Computed values

Task: estimate the HSE result for Mo₁₂Zr₅PdO₄₈ in P3̄.
Answer: calculated minimum direct band gap 3.28 eV and calculated E_g (with SOC) 3.21 eV

Q: What does HSE give for Mg₂ThNaP₂N in P4/nmm?
A: The calculated minimum direct band gap is 2.15 eV.

Task: estimate the r²SCAN result for Al₆ZnOs₄Si in P2.
Answer: calculated minimum direct band gap 1.05 eV

Measurements on Na2SnO3 (C2/c) find a band gap of 4.2 eV (powder, diffuse reflectance at room temperature).
Task: estimate the r²SCAN result for Na₂SnO₃ (sodium metastannate) in Cmcm.
Answer: calculated minimum direct band gap 2.68 eV

Q: What does HSEsol give for MgHfF6 in Fm-3m?
A: The calculated minimum direct band gap is 9.79 eV, the D_calc is 4.24 g/cm³ and the energy relative to competing phases is -22 meV per atom.

Task: estimate the r²SCAN+U result for pyrochlore yttrium hafnate.
Answer: calculated minimum direct band gap 3.76 eV

Task: estimate the HSE result for InSe₂ in C2/m.
Answer: calculated minimum direct band gap 1.19 eV

Task: estimate the HSE result for Bi₂Se₂S in R3̄m.
Answer: calculated minimum direct band gap 0.87 eV and calculated E_g (with SOC) 0.20 eV